Calculated properties

cyclohexasulfur (S) by PBE0 (remark: it relaxed far from the starting structure) => theoretical smallest direct gap 4.63 eV
beta-FeSe (P4/nmm) by r²SCAN => E_form -0.41 eV per atom [expt.: formation enthalpy -69 kJ/mol, or -0.358 eV/atom (298 K)]
Fe₂B₂O₅ (P-1) by vdW-DF2 => V/N 10.9 Å3/atom
α-La by PBE => bulk modulus B 25 GPa [expt.: bulk modulus 27.9 GPa (α, dhcp)]
tetragonal CsO₂ by HSE06 => V/N 25.0 Å3/atom [expt.: volume 24.55 Å³/atom (diffraction)]
L21 Co₂TiAl by r2SCAN+D3 => V/N 12.1 Å3/atom
CsYHgSe₃ (Cmcm) by B3LYP => theoretical bandgap 2.57 eV [expt.: band gap 2.54 eV (single crystal, (001) face, single-crystal optical absorption)]
CeCu₂Si₂ (I4/mmm) by LDA => isotropic shear modulus 82.0 GPa, polycrystalline Young's modulus E 205 GPa, Poisson's ratio (polycrystalline average) 0.252, C11 244 GPa, C12 64.9 GPa, C13 101 GPa
Ni₃TeO₆ (R3), after r2SCAN+U structural relaxation by HISS => theoretical bandgap 4.42 eV [expt.: optical gap 2.6 eV (roughly, the onset of strong interband transitions, at 4.2 and 300 K, from optical transmittance, on a single crystal)]
β-brass (CuZn) by BEEF-vdW => C33 113 GPa, C44 78.5 GPa, C66 78.5 GPa [expt.: C44 82.2 GPa (beta-brass, single crystal, 298 K, ultrasonic pulsing)]
Pd₂ZrGa (Fm-3m) by HSEsol => a-axis length 6.353 Å [expt.: a = 6.375 Å (polycrystal, powder XRD)]
rhombohedral CuFeO₂ by r²SCAN => cohesive energy E_coh 4.78 eV per atom
zircon-type YCrO₄ by PBE+U => Cr spin moment 0.81 μB
SrMgSnSe₄ (Fdd2) by SCAN => a-axis length 21.850 Å, b lattice parameter 22.001 Å, lattice parameter c 13.439 Å [expt.: a = 21.76, b = 21.858, c = 13.406 Å (293 K, diffraction, on the paper's own axes)]
B2 TlCl by LAK => C33 47.5 GPa, C44 8.2 GPa, C66 8.2 GPa [expt.: C44 7.69 GPa (single crystal)]
HfAu (P4/nmm) by B3LYP => E_form -0.56 eV per atom
B1 BaSe, geometry from r2SCAN plus rVV10 nonlocal correlation by mTASK => theoretical smallest direct gap 4.15 eV [expt.: smallest direct gap 3.66 eV (NaCl structure, 2 K, at X)]
face-centered cubic Pt by B3LYP => Pt spin moment 0.56 μB
Ti2SnC MAX phase (P63/mmc) by LAK => a-axis length 3.193 Å, lattice parameter c 13.850 Å [expt.: a = 3.163, c = 13.675 Å]
magnetoplumbite (PbFe₁₂O₁₉), after r2SCAN+U structural relaxation by PBE0 => theoretical bandgap 3.54 eV [expt.: band gap 2.3 eV]
MnGeAs2 (I-42d) by PBE0 => theoretical bandgap 2.39 eV
Pb₂MnO₄ (P-42₁c) by vdW-DF2 => Mn spin moment 2.38 μB
smithsonite (ZnCO₃) (R-3c) by BLYP => bulk modulus B 105 GPa [expt.: bulk modulus 124 GPa (compression equation of state)]
CaZn₂ (Imma) by revTPSS => E_form -0.23 eV per atom [expt.: formation enthalpy -22.5 kcal/mol (298 K)]